First-principles data

Nb2Mo2CN3 (space group P3m1) by r²SCAN => cell parameter a 2.922 angstrom, lattice parameter c 11.50 angstrom, density ρ 8.431 g/cm³, mean distance to the closest neighbouring atom 2.181 angstrom, minimum first-shell distance around C 2.221 angstrom, first-shell C bond distance (max.) 2.225 angstrom
Sn2SeTe, sheet, +2.4% biaxial strain in its plane by LDA => ionisation energy 4.40 eV
S (space group Pnnm), at 6 GPa by r²SCAN+D3(BJ) => calculated band gap 1.60 eV [observed: S (orthorhombic, Fddd) at ambient pressure: band gap = 2.6 eV]
Al4NP2Sb (space group Ima2) by AM05 (remark: doubtful: it includes the strain energy of another functional's geometry) => relative energy taking the Pm atomic ordering with 46% unlike-species pairs as zero 10.21 meV/atom
Na4TeO5 (space group I4) by HSE06 => calculated band gap 3.49 eV
GeI3 (space group R-3) by TM => calculated band gap 2.17 eV
C18H19I2FeN6O3S2 (space group Cc) by RS-DDH => net magnetization 0.10 Bohr magnetons per atom
AgInGeS4 (space group I-4) by HSE06 => calculated band gap 2.78 eV
Ba6Zn2CdIn3 (space group Immm) by r²SCAN+SOC (remark: doubtful: it includes the strain energy of another functional's geometry) => formation energy per atom -0.38 eV/atom
CdI2-type NiO2, +3.38% shear strain between [11-20] and [1-100] by LDA => strain energy E_s 4.544 meV/atom, τ_shear 4.779 GPa
PaAsTe (space group P4/nmm) by r²SCAN => formation energy per atom -1.01 eV/atom
Ti8Si2C3N (space group Cm), +4.5% shear strain between [001] and [010] by AM05 => D(E) averaged from about 0.4 eV below to about 0.4 eV above E_F 0.490 states/eV per atom
Lu3ZrRu4 (space group C2/m) by r²SCAN => atomic volume 17.9 A^3/atom
La2MoO6 (space group I-42m) by r²SCAN => calculated direct band gap 4.027 eV [observed: band gap = 3.65 eV (powder, absorption edge from reflection spectrum)]
HfNbVTe6 (space group P3m1) by optB88-vdW => net magnetization 0.14 Bohr magnetons per atom
VPd6In (space group P4/mmm) by MACE-MPA-0 (machine-learned potential) (remark: without LO-TO splitting) => highest-frequency Γ mode without LO–TO splitting 211 cm-1
Fr2TeCl6 (space group Fm-3m), +2.4% biaxial strain in the (110) plane by CAM-B3LYP => calculated band gap 6.21 eV
Nb6Cr2Sn (space group Imm2), +1.5% biaxial strain in the (001) plane by r²SCAN => D(E) averaged from about 0.2 eV below to about 0.2 eV above E_F 0.988 states/eV per atom, strain energy E_s 5.814 meV/atom, average of the two in-plane principal stresses (tension taken as positive) 3.896 GPa
SnGe5 (space group P2_1/m), +1.5% biaxial strain in the (001) plane, other dimensions held by GFN1-xTB (tight binding) => strain energy E_s 5.302 meV/atom, average of the two in-plane principal stresses (tension taken as positive) 2.150 GPa
CH6F6N3Sb (space group R-3m) by HISS => calculated direct band gap 5.735 eV
Cs2AgSbF6 (space group Fm-3m) by PBEsol => calculated band gap 2.13 eV
phi-AgIn2 (space group I4/mcm), -1.5% uniaxial strain along [001] by r²SCAN => atomic volume 22.4 A^3/atom [observed: unstrained AgIn2 (I4/mcm): volume = 22.17 Å³/atom (diffraction)]
Sc2TiNbGe2 (space group P-4m2), +1.5% biaxial strain in the (001) plane by r²SCAN => out-of-plane strain normal to (001) -0.821 %
Ti5In3 (space group Cmmm) by PBEsol => elastic Debye temperature θ_D 335.8 K
Al6Si5 (space group R-3c), +1% uniaxial strain along [0001] by HSE06 => average electron effective mass 0.23 m_e
LuCo3CuC (space group P6/mmm) by MACE-MPA-0 (machine-learned potential) => lowest zone-center optical phonon frequency (negative if imaginary) 45.85 cm-1
InCl3, sheet by LDA => ionisation energy 8.25 eV
C2N4O4S3 (space group C2/c), -2% biaxial strain in the (001) plane by rVV10 => atomic volume 14.4 A^3/atom [observed: unstrained C2N4O4S3 (C2/c): volume = 15.61 Å³/atom (293 K, diffraction)]
Bi2Sb2STe5 (space group P2/m) by r²SCAN+D3(BJ) => calculated band gap 0.38 eV
CaCuAuSn2 (space group Cm) by PBEsol => D(E) averaged from about 0.4 eV below to about 0.4 eV above E_F 0.376 states/eV per atom, energy per atom referenced to the P2/c atomic arrangement -1.429 meV/atom
MoCoGe (space group Pnma) by r²SCAN => cell parameter a 6.130 angstrom, lattice parameter c 7.008 angstrom, density ρ 9.539 g/cm³, mean distance to the closest neighbouring atom 2.392 angstrom, minimum first-shell distance around Mo 2.571 angstrom, first-shell Mo bond distance (max.) 2.873 angstrom
Cu2CoO3 (space group Pmmn) by r²SCAN => reflectivity R(λ = 589 nm) 30.45 %, refractive index at a wavelength of 589 nm 2.268, optical constant k at λ = 589 nm 1.537, refractive index at a wavelength of 193 nm 1.851, optical constant k at λ = 193 nm 0.942